Simulation summary

## monoclinic Hf2TiSe4S2 (C2/m)
r2SCAN+D3(BJ) results
mean distance from S to its 3 nearest neighbours: 2.491 Å
mean distance from Se to its 3 nearest neighbours: 2.634 Å

## cubic nickel manganese germanide (Ni4MnGe3) (Im-3m)
mBEEF results
remark: not the ground state
formation energy: -0.25 eV/atom

## rhombohedral In2SiS (R-3m)
DFT-LDA results
remark: without LO-TO splitting
highest zone-center phonon: 247 cm-1

## orthorhombic mercury zinc selenide (HgZnSe2) (Pna2_1)
r2SCAN meta-GGA results
electron effective mass: 0.05 m_e

## rhombohedral Sn2BiSbS5 (R3m)
vdW-DF-cx results
volume: 24.8 Å³/atom

## rhombohedral scandium indium aluminum nitride (Sc3In2Al2N7) (R-3m), -1% biaxial strain in the (0001) plane
DFT (PBEsol) results
energy relative to the unstrained cell: 3.390 meV/atom
mean in-plane stress, positive in tension: -5.148 GPa

## ScHfAu2 (Fm-3m)
DFT (PBEsol) results
density of states within about 0.2 eV of the Fermi level: 0.950 states/eV per atom
mean Fermi velocity: 4.203 10⁵ m/s
shear modulus (Hill average): 31.72 GPa
Young's modulus (Hill average): 88.41 GPa
Drude plasma energy (mean over directions): 5.341 eV
resistivity times mean free path, ρλ (mean over directions): 8.393 10⁻¹⁶ Ω m²

## rhombohedral scandium yttrium gallium nitride (ScY2Ga2N5) (R3m)
vdW-DF2 results
remark: doubtful: it includes the strain energy of another functional's geometry
formation energy: -1.21 eV/atom

## WNb2S2Se4 (P3m1)
r2SCAN+rVV10 results
density of states within about 0.2 eV of the Fermi level: 0.518 states/eV per atom

## Mg2Al3InO8 (Cm)
MACE-MPA-0 (machine-learned potential) results
volume: 9.6 Å³/atom

## monoclinic RbKNa2MgZn3P4 (Cm)
r2SCAN meta-GGA results
remark: doubtful
mean electronic relative permittivity: 7.015
long-wavelength refractive index (mean over directions): 2.648

## orthorhombic potassium platinum sulfide (K2PtS2) (Cmc2_1)
TASK results
remark: doubtful
hole mass (harmonic mean over directions): 2.079 m_e

## In3BAsSb3 (Pm)
r2SCAN meta-GGA results
density: 5.694 g/cm³
mean distance to the nearest neighbour: 2.506 Å
lattice constant a: 7.541 Å
lattice constant b: 4.318 Å
lattice constant c: 7.590 Å
β of the conventional cell: 110.2 °

## Fe2BiSbO8 (Immm)
HSE06 hybrid DFT results
remark: not the ground state
magnetic moment: 0.83 μB/atom

## cubic Hf-Ru-Pd compound Hf2RuPd (Fm-3m)
DFT (PBEsol) results
lowest optical phonon at the zone centre (negative if imaginary): 115.4 cm⁻¹
electrons' mean free path at 300 K: 3.985 nm

## InGa4AlN6 (P3m1)
PET-MAD-S 1.6 (machine-learned potential) results
remark: without LO-TO splitting
highest zone-center phonon: 773 cm-1

## tetragonal titanium palladium platinum germanide (Ti2PdPtGe2) (P-4m2)
r2SCAN meta-GGA results
remark: doubtful
static dielectric constant: 23.6

## KLiIn2Se4 (I-4)
r2SCAN meta-GGA results
electron effective mass: 0.27 m_e

## HfPdAuIn (Imm2)
HSE06 hybrid DFT results
theoretical band gap: 0.00 eV

## tetragonal BaO2 (I4/mmm)
r2SCAN meta-GGA results
volume: 16.6 Å³/atom
expt.: volume 16.52 Å³/atom (diffraction)

## LaAuSO2 (P21), -3.6% biaxial strain in the (001) plane
HSE06 hybrid DFT results
lowest optical phonon at the zone centre (negative if imaginary): 49.38 cm⁻¹

## monoclinic strontium calcium thallium arsenide (SrCa2Tl2As4) (C2/m)
TM results
theoretical band gap: 0.00 eV

## rhombohedral scandium indium yttrium nitride (Sc2In2YN5) (R-3m)
PET-OMAD-S (machine-learned potential) results
bulk modulus: 178 GPa

## trigonal strontium aluminum carbide (SrAl2C2) (P-3m1), +1.6% biaxial strain in the (0001) plane
r2SCAN meta-GGA results
strain normal to the (0001) plane: -0.559 %